Calculated properties

Calculations on PbMgSeTe (R3m) with revPBE yield an electron effective mass m* of 0.23 mₑ.

Calculations on WSSe (R3m) with rev-vdW-DF2 yield a mass density of 8.478 g/cc, an average distance from each atom to its closest neighbor of 2.462 Å, a lattice parameter along the a axis of 3.238 Å, a unit cell dimension c of 19.08 Å and a W-site bond length averaged over the 6 nearest neighbours of 2.482 Å.

With AM05, we obtain for B1 zirconium(III) nitride a volume of 11.8 Å^3/atom. In the lab, ZrN (Fm-3m) shows a volume of 11.99 Å³/atom (diffraction).

Calculations on SnCdO2 (P4mm) (on the lattice of SnZnO2) with PBE0@PBE yield a calculated band gap Eg of 1.66 eV.

With PBEsol, we obtain for KNaAgI3 (Pmm2) an electron effective mass m* of 0.27 mₑ.

Calculations on AuSi2Sb2 (C2/c) with PBEsol yield a DOS near EF (about ±0.2 eV) of 0.285 states/eV per atom.

With PET-OMAD-S (machine-learned potential), we obtain for Cs2AgAlI6 (P4/mmm) an E_f of -1.01 eV atom⁻¹.

Calculations on indium metal (R-3m) with LDA yield a DOS near EF (about ±0.4 eV) of 0.463 states/eV per atom.

With r²SCAN+rVV10, we obtain for ZnGeN2 (P-6m2) a DOS near EF (about ±0.2 eV) of 0.350 states/eV per atom.

With PBE, we obtain for Mn2Ni4HgGe (R-3m) a mass density of 9.769 g/cc, an average distance from each atom to its closest neighbor of 2.471 Å, a lattice parameter along the a axis of 4.185 Å, a unit cell dimension c of 20.77 Å and a Ni-site bond distance averaged over the first neighbor shell of 2.691 Å.

Calculations on ScVGe4 (F222) (biaxially strained by +0.5% in the (010) plane) with PBE yield a lattice parameter along the a axis of 5.123 Å, a b-axis lattice constant of 8.714 Å, a unit cell dimension c of 8.973 Å, a mass density of 6.408 g/cc, an average distance from each atom to its closest neighbor of 2.682 Å and a shortest V–X distance (X in the first shell) of 2.688 Å.

With PBEsol, we obtain for CaCdO2 (P4/mmm) a volume of 14.3 Å^3/atom.